Calculated properties

Calculations on cubic Pb6SiO8 in F-43m, no. 216 with HSE12 yield a calculated lowest direct band-gap energy E_dir of 3.782 eV.
Calculations on tetragonal copper cobalt tin selenide in I-42m, no. 121 with r²SCAN yield an average DOS within approximately ±0.2 eV of the Fermi level of 0.084 states/eV per atom, a spin polarization P close to the Fermi level of -8.17 % and a largest on-site spin moment of 2.334 μB.
Calculations on orthorhombic Nb3SnPb2O9 in Cmmm, no. 65 with MACE-MPA-0 (machine-learned potential) yield a lowest zone-center optical phonon frequency (negative if imaginary) of -33.32 cm^-1.
Calculations on trigonal SnTlSbBr6 in P312, no. 149 (keeping the TlGeSbBr6 lattice) with HSE yield a calculated lowest direct band-gap energy E_dir of 2.538 eV.
Calculations on tetragonal ordered Ge0.5Si0.5O2 in I41md, no. 109 (under biaxial strain of +1.5% in the (001) plane) with GW (G0W0@PBE) yield a calculated VBM–CBM gap of 5.49 eV.
Calculations on Sr6Al2O in Fm-3m with vdW-DF yield an average DOS within approximately ±0.2 eV of the Fermi level of 1.249 states/eV per atom.
With r²SCAN+D3(BJ), we obtain for monoclinic ZrTeSe4 in C2/m, no. 12 (under biaxial strain of +3% in the (100) plane) a volume per atom of 27.7 Å^3/atom.
With GGA-PBEsol, we obtain for tetragonal MnCs2F5 in P4/mmm, no. 123 (under biaxial strain of +0.5% in the (001) plane) (remark: not the ground state) an εzz (z normal to the (001) plane) of -0.225 %.
Calculations on triclinic C4Cl4S3 in P-1, no. 2 with GLLB-SC yield a calculated VBM–CBM gap of 3.30 eV.
Calculations on tetragonal AuV in P4/mmm, no. 123 (uniaxial strain ε = -1.5% along [001]) with r²SCAN yield a volume per atom of 15.2 Å^3/atom.
With GGA-PBEsol, we obtain for Au5In2 in Cccm an average DOS within approximately ±0.4 eV of the Fermi level of 0.315 states/eV per atom.
Calculations on monoclinic Au2SiSe3 in Cc, no. 9 with GGA-PBEsol yield a transverse acoustic velocity vT in polycrystalline form of 1.464 km s⁻¹ and a Debye temperature from elastic wave velocities of 170.4 K.
Calculations on tetragonal Mn5WHf4 in P4/mmm, no. 123 with PET-OMat-S (machine-learned potential) yield a Hill shear modulus of 67.23 GPa, a Hill Young's modulus EH of 176.9 GPa, a C11 of 302.5 GPa, a C12 of 102.0 GPa, a C13 of 91.21 GPa and a C33 of 269.9 GPa.
Calculations on SrCuSi2 in Cmcm with SevenNet-0 (machine-learned potential) yield a lowest zone-center optical phonon frequency (negative if imaginary) of 25.39 cm^-1.
With r²SCAN, we obtain for monoclinic ordered Cd0.6Zn0.4S0.2Te0.8 in Cm, no. 8 a Debye temperature from elastic wave velocities of 195.6 K.
With HSE, we obtain for tetragonal Au6LaSi2 in P4/mmm, no. 123 ((001) in-plane biaxial strain of +1.6%, no out-of-plane cell relaxation) a calculated VBM–CBM gap of 0.00 eV.
Calculations on rhombohedral Mn7S2Te5 in R3m, no. 160 with MACE-MPA-0 (machine-learned potential) yield a compression modulus of 35 GPa.
With r²SCAN, we obtain for monoclinic FeZrLuGe2 in C2/m, no. 12 an average DOS within approximately ±0.2 eV of the Fermi level of 0.609 states/eV per atom.
With GGA-PBEsol, we obtain for monoclinic CdAg2Cl4 in C2/m, no. 12 a Hill shear modulus of 8.97 GPa, a Hill Young's modulus EH of 24.26 GPa, a Poisson's ratio (Hill) of 0.353, an isotropic aggregate VP of 2.889 km s⁻¹ and a transverse acoustic velocity vT in polycrystalline form of 1.378 km s⁻¹.
With HSE, we obtain for tetragonal LaNaCs2F6 in I4/m, no. 87 (keeping the Rb2NaLaF6 lattice) (remark: doubtful) a directionally averaged hole effective mass (harmonic mean) of 6.203 m0.
With HSE12, we obtain for monoclinic YScSe3 in P21/m, no. 11 a calculated lowest direct band-gap energy E_dir of 2.008 eV.
With HSE, we obtain for monoclinic Pb3Cd2ZnV in C2/m, no. 12 (keeping the VZnCd2Ga3 lattice) a magnetization M of 0.36 μB per atom.
Calculations on hexagonal gallia in P63/mmc, no. 194 with MACE-MPA-0+D3(BJ) (machine-learned potential) yield a compression modulus of 191 GPa. As measured, Ga2O3 (C2/m) has a bulk modulus of 182.6 GPa (single crystal, resonant ultrasound spectroscopy).
Calculations on tetragonal Co8WNbTa2 in P-4m2, no. 115 with SevenNet-0 (machine-learned potential) yield a C44 of 67.05 GPa, a Poisson's ratio (Hill) of 0.384, an isotropic aggregate VP of 4.917 km s⁻¹, a transverse acoustic velocity vT in polycrystalline form of 2.135 km s⁻¹ and a Debye temperature from elastic wave velocities of 308.6 K.
With MS-PBEl, we obtain for monoclinic MoMgPb2O6 in C2/m, no. 12 (remark: doubtful) a directionally averaged hole effective mass (harmonic mean) of 0.640 m0.
Calculations on monoclinic NiAg7 in C2/m, no. 12 with HSE yield an average DOS within approximately ±0.2 eV of the Fermi level of 0.281 states/eV per atom.
Calculations on tetragonal Ag4Pd4Mg in I4/mmm, no. 139 (under biaxial strain of +3% in the (110) plane) with r²SCAN yield a volume per atom of 16.3 Å^3/atom.
With HSE06+D3, we obtain for orthorhombic C4H10N2O2 in Pnma, no. 62 (under biaxial strain of +1.6% in the (100) plane) a volume per atom of 9.6 Å^3/atom. In the lab, unstrained C4H10N2O2 (Pnma) shows a volume of 10.03 Å³/atom (293 K, diffraction).
Calculations on triclinic C6F8O4 in P-1, no. 2 (at p = 3 GPa) with rVV10 (remark: without LO-TO splitting) yield an ω_max(Γ) of 1749 cm^-1.
With vdW-DF-cx, we obtain for orthorhombic NiCoFe in Pnma, no. 62 a magnetization M of 1.53 μB per atom. Experimentally, Fe0.333Co0.333Ni0.333 (alloy, Fm-3m) has a saturation moment per atom of 1.702 μB (5 K, SQUID magnetometry).
With PET-OMat-S (machine-learned potential), we obtain for trigonal Zn2Co3Ge in P-3m1, no. 164 (remark: without LO-TO splitting) an ω_max(Γ) of 266 cm^-1.
Calculations on ZrMoN2 in P4/mmm with optB88-vdW yield an E_form of -1.34 eV per atom.